{"formula": "VO2", "sg": "P-1", "xc": "DFT-PBEsol", "average volume per atom [Å³/atom]": 11.4, "experiment": "VO2 (P21/c): volume = 9.79 Å³/atom (diffraction)"}
{"formula": "Rb2LiRhBr6", "sg": "P-3m1", "xc": "DFT-r2SCAN", "average volume per atom [Å³/atom]": 30.3}
{"formula": "PtNiO2", "sg": "R-3m", "xc": "DFT-PBEsol", "remark": "not the ground state", "average volume per atom [Å³/atom]": 10.4}
{"formula": "ScHfRhZn", "sg": "P4mm", "xc": "r2SCAN+SOC", "average volume per atom [Å³/atom]": 17.6}
{"formula": "TaCrN", "sg": "P31m", "xc": "SevenNet-0 (machine-learned potential)", "average volume per atom [Å³/atom]": 11.7}
{"formula": "Cs2MgBr4", "sg": "I4/mmm", "xc": "DFT-r2SCAN", "average volume per atom [Å³/atom]": 37.1}
{"formula": "Hf2CrSi2", "sg": "P4/mbm", "xc": "DFT-HSE06", "average volume per atom [Å³/atom]": 15.9}
{"formula": "Sr2Te3Se3", "sg": "Cm", "xc": "WC", "average volume per atom [Å³/atom]": 27.5}
{"formula": "Rb3TcO4", "sg": "I-42m", "xc": "DFT-HSE06", "average volume per atom [Å³/atom]": 21.7}
{"formula": "Zr4Se3Te5", "sg": "Pm", "xc": "rev-vdW-DF2", "average volume per atom [Å³/atom]": 28.2}
{"formula": "Cs4CuNi3As4", "sg": "P1", "xc": "PET-OMat-S (machine-learned potential)", "average volume per atom [Å³/atom]": 31.2}
{"formula": "Nb2MoNi", "sg": "P4/mmm", "xc": "MACE-MPA-0 (machine-learned potential)", "average volume per atom [Å³/atom]": 15.7}
{"formula": "LaFe2PN", "sg": "Cmcm", "xc": "SevenNet-l3i5 (machine-learned potential)", "average volume per atom [Å³/atom]": 13.8}
{"formula": "BaCu2O2", "sg": "I41/amd", "xc": "SG4", "average volume per atom [Å³/atom]": 16.0, "experiment": "volume = 16.48 Å³/atom (diffraction)"}
{"formula": "La2ScTe2S2", "sg": "I4/mmm", "xc": "r2SCAN+D3(BJ)-ATM", "average volume per atom [Å³/atom]": 27.2}
{"formula": "Sr3Al2O6", "sg": "I4/mmm", "xc": "DFT-PBEsol", "average volume per atom [Å³/atom]": 12.8}
{"formula": "Cu2GeSTe2", "sg": "Imm2", "xc": "DFT-PBEsol", "average volume per atom [Å³/atom]": 23.2}
{"formula": "Hf2S", "sg": "P-3m1", "xc": "DFT-r2SCAN", "average volume per atom [Å³/atom]": 19.3}
{"formula": "Au4Li2Pd", "sg": "Immm", "xc": "DFT-r2SCAN", "average volume per atom [Å³/atom]": 16.0}
{"formula": "CsHS", "sg": "I4/m", "xc": "PET-OMAD-S (machine-learned potential)", "average volume per atom [Å³/atom]": 24.3}
{"formula": "Ba6Au3SbAs2", "sg": "Immm", "xc": "r2SCAN+D4", "average volume per atom [Å³/atom]": 32.4}
{"formula": "Cs3Rb2CuSb2", "sg": "R-3m", "xc": "DFT-HSE06", "average volume per atom [Å³/atom]": 43.0}
{"formula": "Mg2NiBr6", "sg": "C2/m", "xc": "rVV10", "average volume per atom [Å³/atom]": 25.9}
{"formula": "Sc2Cu2Zn", "sg": "P4/mbm", "xc": "DFT-r2SCAN", "average volume per atom [Å³/atom]": 16.9}
{"formula": "Mg2CdY3PtCu2", "sg": "Amm2", "xc": "MS-B86bl", "average volume per atom [Å³/atom]": 21.6}
{"formula": "hexagonal CdTe", "xc": "DFT (LDA)", "average volume per atom [Å³/atom]": 33.5, "experiment": "CdTe (F-43m): volume = 34.01 Å³/atom (diffraction)"}
{"formula": "CdHg3STe3", "sg": "Amm2", "xc": "MACE-MPA-0 (machine-learned potential)", "average volume per atom [Å³/atom]": 34.2}
{"formula": "WSi2O6", "sg": "C2/c", "xc": "DFT-HSE06", "average volume per atom [Å³/atom]": 11.3}
{"formula": "V4C3", "sg": "R-3m", "xc": "DFT-r2SCAN", "average volume per atom [Å³/atom]": 9.7}
{"formula": "Ti3NiAg2Al15", "sg": "Cm", "xc": "r2SCAN+rVV10", "average volume per atom [Å³/atom]": 15.9}
{"formula": "K2IrCl2Br4", "sg": "C2/m", "xc": "DFT-PBEsol", "average volume per atom [Å³/atom]": 27.8}
{"formula": "Ca2Y4Ag3", "sg": "Amm2", "xc": "DFT-r2SCAN", "average volume per atom [Å³/atom]": 28.0}